* trigonal Ga3Mn2 (space group P-3m1), ferromagnetic order: PBEsol cell length a 4.108 angstrom, lattice constant c 4.938 angstrom, volumetric mass density 7.343 g/cm³, mean nearest-neighbour distance 2.439 angstrom
* orthorhombic CrNi2Rh (space group F222), +2.4% (001) biaxial strain: r2SCAN (remark: doubtful) cell length a 5.231 angstrom, b lattice parameter 5.233 angstrom, lattice constant c 7.136 angstrom, volumetric mass density 9.259 g/cm³, mean nearest-neighbour distance 2.570 angstrom, minimum distance from Cr to its nearest neighbors 2.570 angstrom
* PtNb2S6 (space group C2/m), at 1.5 GPa: r2SCAN+D3(BJ) cell length a 11.56 angstrom, b lattice parameter 3.256 angstrom, lattice constant c 9.791 angstrom, volumetric mass density 5.694 g/cm³, mean nearest-neighbour distance 2.391 angstrom, minimum distance from Pt to its nearest neighbors 2.320 angstrom
* TiFe2Cd (space group P4/mmm): r2SCAN (remark: doubtful) cell length a 3.164 angstrom, lattice constant c 6.046 angstrom, volumetric mass density 7.460 g/cm³, mean nearest-neighbour distance 2.650 angstrom
* orthorhombic Ge4TiV (space group F222): r2SCAN cell length a 4.924 angstrom, b lattice parameter 8.504 angstrom, lattice constant c 8.662 angstrom, volumetric mass density 7.128 g/cm³, mean nearest-neighbour distance 2.588 angstrom, minimum distance from Ti to its nearest neighbors 2.590 angstrom
* rhombohedral CoGe4Ni2 (space group R-3m): r2SCAN cell length a 3.709 angstrom, lattice constant c 25.09 angstrom, volumetric mass density 7.777 g/cm³, mean nearest-neighbour distance 2.379 angstrom
* orthorhombic calcium tetraborate (space group Cmcm), +1.2% (001) biaxial strain: r2SCAN cell length a 11.17 angstrom, b lattice parameter 7.004 angstrom, lattice constant c 5.175 angstrom, volumetric mass density 3.204 g/cm³, mean nearest-neighbour distance 1.524 angstrom, minimum distance from B to its nearest neighbors 1.409 angstrom
* KLaO2 (space group P63/mmc), at 10 GPa: HSE06 cell length a 3.600 angstrom, lattice constant c 11.87 angstrom, volumetric mass density 5.236 g/cm³, mean nearest-neighbour distance 2.480 angstrom, avg. NN distance at the La site (6 neighbors) 2.396 angstrom; vs experiment: KLaO2 (α-NaFeO2 type, R-3m) at ambient pressure: density 4.72 g/cm³ (X-ray density)
* delafossite CuGaO2 (space group R-3m), +1.5% uniaxial strain along [11-20]: HSE06 cell length a 2.985 angstrom, lattice constant c 17.14 angstrom, volumetric mass density 6.164 g/cm³, mean nearest-neighbour distance 1.890 angstrom, minimum distance from Cu to its nearest neighbors 1.859 angstrom, first-shell Cu bond distance (max.) 1.859 angstrom; vs experiment: unstrained CuGaO2 (R-3m): density 6.034 g/cm³ (X-ray); unstrained CuGaO2 (delafossite, R-3m): a = 2.977, c = 17.171 Å
* monoclinic C2H12B2N2 (space group P21/c), at 4 GPa: HSE06+D3 cell length a 4.259 angstrom, b lattice parameter 6.351 angstrom, lattice constant c 9.276 angstrom, volumetric mass density 1.292 g/cm³, mean nearest-neighbour distance 1.108 angstrom, minimum distance from H to its nearest neighbors 1.019 angstrom; vs experiment: C2H12B2N2 (P21/c): a = 4.576, b = 6.811 Å (single crystal, 100 K, single-crystal diffraction, on the paper's own axes)
* CaAg2 (space group Imma), +1% biaxial strain in the (001) plane: r2SCAN cell length a 4.729 angstrom, b lattice parameter 7.366 angstrom, lattice constant c 8.034 angstrom, volumetric mass density 6.072 g/cm³, mean nearest-neighbour distance 2.903 angstrom, minimum distance from Ca to its nearest neighbors 3.231 angstrom; vs experiment: CaAg2 (Imma): a = 4.68, b = 7.26, c = 8.14 Å (diffraction, on the paper's own axes)
* scheelite-type strontium molybdate, at 12 GPa: HSE06 cell length a 5.237 angstrom, lattice constant c 11.38 angstrom, volumetric mass density 5.270 g/cm³, mean nearest-neighbour distance 1.872 angstrom, minimum distance from O to its nearest neighbors 1.753 angstrom, first-shell O bond distance (max.) 1.753 angstrom; vs experiment: SrMoO4 (I41/a) at ambient pressure: a = 5.403, c = 12.041 Å (powder XRD), density 4.662 g/cm³ (298 K)
* tetragonal Al2GeS (space group I-42d), at 6 GPa: HSE06 cell length a 5.424 angstrom, lattice constant c 11.05 angstrom, volumetric mass density 3.242 g/cm³, mean nearest-neighbour distance 2.359 angstrom, minimum distance from S to its nearest neighbors 2.355 angstrom, first-shell S bond distance (max.) 2.355 angstrom
* Ga2Al3P5 (space group Cm), +1.5% uniaxial strain along [100]: r2SCAN cell length a 13.00 angstrom, b lattice parameter 3.860 angstrom, lattice constant c 9.476 angstrom, volumetric mass density 3.029 g/cm³, mean nearest-neighbour distance 2.368 angstrom, minimum distance from Al to its nearest neighbors 2.366 angstrom
* trigonal MoV5 (space group P-3m1): r2SCAN cell length a 4.251 angstrom, lattice constant c 5.220 angstrom, volumetric mass density 7.128 g/cm³, mean nearest-neighbour distance 2.564 angstrom
* cubic AlCr4CuSe8 (space group F-43m): PBEsol cell length a 10.37 angstrom, volumetric mass density 5.543 g/cm³, mean nearest-neighbour distance 2.422 angstrom, minimum distance from Al to its nearest neighbors 2.413 angstrom, first-shell Al bond distance (max.) 2.413 angstrom
* CaBi2TiO6 (space group R3), at 8 GPa: HSE06 cell length a 5.706 angstrom, lattice constant c 13.86 angstrom, volumetric mass density 7.670 g/cm³, mean nearest-neighbour distance 2.042 angstrom, minimum distance from O to its nearest neighbors 1.881 angstrom, first-shell O bond distance (max.) 2.329 angstrom
* monoclinic Au6MnZn (space group C2/m): PBEsol cell length a 9.074 angstrom, b lattice parameter 4.018 angstrom, lattice constant c 7.880 angstrom, volumetric mass density 16.65 g/cm³, mean nearest-neighbour distance 2.794 angstrom, conventional unit cell angle β 115.3 °
* tetragonal Ag3Cu2Y6Zn (space group I4mm): PBEsol cell length a 4.968 angstrom, lattice constant c 21.23 angstrom, volumetric mass density 6.652 g/cm³, mean nearest-neighbour distance 3.022 angstrom
* monoclinic NiSi4Ti2Zr (space group Pm): PBEsol cell length a 4.932 angstrom, b lattice parameter 3.712 angstrom, lattice constant c 6.677 angstrom, volumetric mass density 4.935 g/cm³, mean nearest-neighbour distance 2.415 angstrom, conventional unit cell angle β 99.81 °
* tetragonal Pb3U (space group P4/mmm): PBEsol cell length a 4.741 angstrom, lattice constant c 4.728 angstrom, volumetric mass density 13.43 g/cm³, mean nearest-neighbour distance 3.348 angstrom; vs experiment: Pb3U (L12, Pm-3m): density 12.93 g/cm³ (X-ray density, X-ray powder diffraction)
* tetragonal Si2Ti2Zr (space group P4/mbm): r2SCAN cell length a 6.934 angstrom, lattice constant c 3.391 angstrom, volumetric mass density 4.954 g/cm³, mean nearest-neighbour distance 2.565 angstrom, minimum distance from Zr to its nearest neighbors 2.751 angstrom, first-shell Zr bond distance (max.) 3.391 angstrom
* cubic BaPdZn3 (space group Pm-3m), at 2 GPa: r2SCAN cell length a 4.841 angstrom, volumetric mass density 6.439 g/cm³, mean nearest-neighbour distance 2.621 angstrom, minimum distance from Zn to its nearest neighbors 2.420 angstrom, first-shell Zn bond distance (max.) 2.420 angstrom, volume change -3.052 %
* hexagonal Cr6Ge6Zr (space group P6/mmm): r2SCAN cell length a 5.010 angstrom, lattice constant c 8.234 angstrom, volumetric mass density 7.783 g/cm³, mean nearest-neighbour distance 2.544 angstrom, minimum distance from Zr to its nearest neighbors 2.831 angstrom, first-shell Zr bond distance (max.) 3.236 angstrom